DFT results

Q: What does BEEF-vdW give for Ta2AgAl5 (space group #123)?
A: The average volume per atom is 16.6 A^3/atom.

Experiment gives TaNO (C2/m) a smallest direct gap of 2.59 eV (powder, optical).
Q: What does LDA give for TaNO (space group #12)?
A: The calculated Eg (direct) is 2.351 eV.

Q: What does HISS give for Hf2ZrAg (space group #123)?
A: The calculated VBM–CBM gap is 0.00 eV.

Q: What does r²SCAN give for YSc2In3Te6 (space group #12)?
A: The average volume per atom is 31.9 A^3/atom.